Simulation summary

Q: What does EAM (force field) give for AgAu intermetallic (Pmma)?
A: The volume is 16.9 A^3/atom.

Q: What does Tersoff (force field) give for SiGe (R-3m) (+2% biaxial strain in the (11-20) plane)?
A: The volume is 21.9 A^3/atom.

Task: estimate the r2SCAN meta-GGA result for copper nitride (Cu₃N) (Pm-3m) (+3% uniaxial strain along [111], other dimensions held) (remark: without LO-TO splitting).
Answer: highest optical phonon frequency at Γ 640 cm⁻¹
Experimentally, Cu3N (cubic anti-ReO3, Pm-3m) has a highest zone-centre phonon of 629.1 cm⁻¹ (film, FTIR reflectivity and transmissivity).

Q: What does TPSS give for WIn₂AsO₈ (Cmmm) (on the lattice of WIn2SbO8)?
A: The electronic DOS in a window of about ±0.4 eV centered on the Fermi energy is 0.105 states/eV per atom.